{"formula": "PtS₂", "sg": "P-3m1", "xc": "LDA", "average volume per atom [Å³ per atom]": 16.6, "observed": "volume 18.26 Å³/atom (diffraction)"}
{"formula": "Ag₄CuNiSn₂", "sg": "Pm", "case": "+0.8% biaxial strain in the (100) plane", "xc": "PBE", "average volume per atom [Å³ per atom]": 17.7}